| formula | space group | system | theory | energy of formation [eV/atom] | observed |
|---|---|---|---|---|---|
| Nb4NiSi | P4/mcc | - | r²SCAN | -0.4 | - |
| Hf10In3Sb3 | Fmm2 | - | r2SCAN+rVV10 | -0.4 | - |
| CsCl-type scandium antimonide | - | no spin | r²SCAN | -0.7 | ScSb (Fm-3m): formation enthalpy -224 kJ/mol (298 K, direct synthesis calorimetry) |
| La3Cr2N6 | I4/mmm | - | r²SCAN | -1.2 | - |
| NaTbSe2 | R-3m | - | rev-vdW-DF2 | -1.7 | - |
| Bi2Sn3Te6 | R-3m | - | HSE06 | -0.3 | - |
| GaAlO3 | R32 | - | r²SCAN | -2.7 | - |
| Sr2Au3Sb | Fmmm | - | r²SCAN | -0.9 | - |